DFT results

[DFT (PBEsol)] barium nickel niobate [No. 164], uniaxial [11-20] strain of -2.25%: net magnetization = 0.1 μ_B/atom; vs measured: unstrained Ba3NiNb2O9 (P-3m1): saturation moment per atom 0.1467 μB (polycrystal, in a saturating field, 1.4 K, high-field DC magnetization)
[OFR2] MnNi6Zn [No. 187], uniaxial [1-100] strain of -1.2%: net magnetization = 0.8 μ_B/atom
[rVV10] VSn2PtSe8 [No. 156], uniaxial [0001] strain of +1.6%: net magnetization = 0.1 μ_B/atom
[rMS-RPBEl] EuC2 [C2/c]: net magnetization = 2.3 μ_B/atom; vs measured: EuC2 (I4/mmm): saturation moment per atom 2.333 μB (magnetization)
[optB86b-vdW] Ta2MnSe4 [No. 12], parallel spin configuration: net magnetization = 0.7 μ_B/atom
[TPSS] SrCaZrVO6 [No. 216]: net magnetization = 0.1 μ_B/atom
[DFT (PBEsol)] HfCrNb2C4 [C2/m], spins alternating (110) planes: net magnetization = 0.0 μ_B/atom
[DFT-LDA] Co5Al [P-62m], at 2 GPa: net magnetization = 1.0 μ_B/atom
[r²SCAN+SOC] double perovskite Sr2CrNbO6, alternating spin-up and spin-down (001) planes: net magnetization = 0.0 μ_B/atom
[DFT (PBEsol)] MoGaOF2 [No. 123] (remark: doubtful): net magnetization = 0.1 μ_B/atom
[HSE06 hybrid DFT] Gd2MoO6 [No. 121], under 4 GPa: net magnetization = 1.6 μ_B/atom
[N12] YCrCo6 [P4/mmm] (remark: doubtful): net magnetization = 0.5 μ_B/atom
[PBEsol+SOC] Ba2RuZnO6 [No. 225] (remark: not the ground state): net magnetization = 0.2 μ_B/atom
[r²SCAN+rVV10] MoNbSeTe3 [No. 156]: net magnetization = 0.1 μ_B/atom
[BLYP] MnRh2Cd4 [No. 123]: net magnetization = 0.0 μ_B/atom
[r²SCAN+rVV10] Fe4PtPdNi2 [No. 65], under 5 GPa: net magnetization = 1.7 μ_B/atom